With HISS, we obtain for ZrNbB2 [Amm2] a mean density of states in a window of roughly ±0.4 eV centred on E_F of 0.267 states/eV per atom.
Calculations on In3Ga3SeTe5 [Cm] with HSE06+D3 yield a unit-cell parameter a of 18.15 angstrom, a unit-cell edge length b of 4.144 angstrom, a lattice parameter c of 10.67 angstrom, a theoretical density of 5.417 g cm⁻³, a mean nearest-neighbour distance of 2.626 angstrom and an interaxial angle β in the conventional cell of 104.1 degrees.
With PBEsol, we obtain for tetragonal CaTiO3 [I4/mcm] a volume of 11.1 Å3/atom. In the lab, it shows a volume of 11.76 Å³/atom (298 K, diffraction).
Calculations on ordered Hg0.625Zn0.375Te [P1] with r2SCAN50 yield a calculated largest energy gap near the Fermi level of 2.656 eV and a calculated E_gap (HOMO-LUMO) of 2.656 eV.